Computed values

Ti2WC2Si (space group P63mc) / N12 / energy of formation: -0.70 eV per atom
OsRuFe2P8 (space group C2/m) / PBEsol+U / hole mass (harmonic mean over directions): 0.341 m_e / energy of mixing from RuFeP4 and OsFeP4 in the P2/m structure: -0.667 meV/atom
Ti3Te4 (space group R-3m) / r2SCAN+rVV10 / lowest optical phonon at the zone centre (negative if imaginary): 39.14 cm⁻¹
SrSc2HfO6 (space group P-3m1) / DFT (PBEsol) (remark: without LO-TO splitting) / top optical phonon: 796 cm⁻¹
BaTa2O6 (space group P4/mmm) / mBEEF / volume: 14.1 Å³ per atom
chalcopyrite CuInSe2 (space group I-42d), +0.8% biaxial strain in the (110) plane / DFT (PBEsol) / energy relative to the unstrained cell: 0.979 meV/atom / mean in-plane stress, positive in tension: 0.821 GPa
LaSeF (space group P-6m2) / r2SCAN meta-GGA / static permittivity: 17.2
NaBaAgSnTeS3 (space group P1) / r2SCAN meta-GGA / volume: 28.0 Å³ per atom
TaAu5 (space group C2/m), (001) in-plane biaxial strain of +1.5% / DFT (PBEsol) / density of states within about 0.2 eV of the Fermi level: 0.483 states/eV per atom / energy relative to the unstrained cell: 4.732 meV/atom / mean in-plane stress, positive in tension: 2.919 GPa
Li2MgHgSb2 (space group P-4m2) / SOGGA / lowest optical phonon at the zone centre (negative if imaginary): 38.32 cm⁻¹
BAl4As4Sb (space group Imm2) / vdW-DF3-opt1 / calculated band gap: 0.42 eV
hexagonal Gd2O3 (space group P-3m1) / DFT (PBEsol) / largest spin moment on one atom: 6.839 μB
LiRuF6 (space group P312), +3% equibiaxial strain in (11-20), other strain components zero / HSE06 hybrid DFT / calculated band gap: 3.58 eV
Fr2ZnH4 (space group I4/mmm) / DFT (PBEsol) / mean electron mass: 0.29 electron masses
Sn3SiGe4 (space group Amm2), (100) in-plane biaxial strain of +0.5% / r2SCAN meta-GGA (remark: without LO-TO splitting) / top optical phonon: 340 cm⁻¹
tetragonal scheelite BiVO4, (110) in-plane biaxial strain of -3% / HSE06 hybrid DFT / calculated smallest direct gap: 3.194 eV
NbTiC2 (space group P4/mmm) / MACE-MPA-0 (machine-learned potential) / volume: 10.8 Å³ per atom
AuAlS2 (space group R-3m) / DD-r2SCANH / calculated smallest direct gap: 3.304 eV
SrAg2Se2 (space group P-3m1) / vdW-DF2 / volume: 27.8 Å³ per atom
WAlO4 (space group C2/m), +4.5% shear, axes [100] and [010] / r2SCAN meta-GGA / lowest optical phonon at the zone centre (negative if imaginary): 156.2 cm⁻¹
B7NAs6 (space group I-4m2) / r2SCAN meta-GGA / calculated smallest direct gap: 0.531 eV
AgCu2PTe4 (space group I-42m) / rev-vdW-DF2 / volume: 28.2 Å³ per atom
Ba3Sr3O2S4 (space group Cm) / r2SCAN meta-GGA / volume: 26.5 Å³ per atom
ZnRuAs (space group P-62m) / MACE-MPA-0 (machine-learned potential) / energy of formation: -0.06 eV per atom
MgNbGa2 (space group P4/mmm) / DFT-LDA / elastic Debye temperature: 393.0 K
Ag2Ga2SeSTe2 (space group C2) / r2SCAN+SOC / energy of formation: -0.44 eV per atom
HfPt2SSe5 (space group P3m1) / r2SCAN+D3(BJ) / lowest optical phonon at the zone centre (negative if imaginary): 21.29 cm⁻¹
γ-CuBr, pressurized to 0.5 GPa / HSE06 hybrid DFT / volume: 23.4 Å³ per atom [measured: CuBr (F-43m) at ambient pressure: volume 23.09 Å³/atom (diffraction)]
Ga2Al4N3As3 (space group Pmm2) / HSE06 hybrid DFT / volume: 15.7 Å³ per atom
SiGeO4 (space group I-4) / DFT (PBEsol) / static permittivity: 4.6
NaLi2AcP2 (space group P-3m1), (0001) in-plane biaxial strain of -4.5% / DFT (PBEsol) / lowest optical phonon at the zone centre (negative if imaginary): 109.0 cm⁻¹
Ti2NbAu (space group Fm-3m) / DFT (PBEsol) / elastic constant C44: 64.36 GPa / Drude plasma energy (mean over directions): 3.138 eV / resistivity times mean free path, ρλ (mean over directions): 18.59 10⁻¹⁶ Ω m² / Poisson's ratio (Hill average): 0.321 / longitudinal speed of sound in a polycrystal: 5.052 km/s / transverse speed of sound in a polycrystal: 2.592 km/s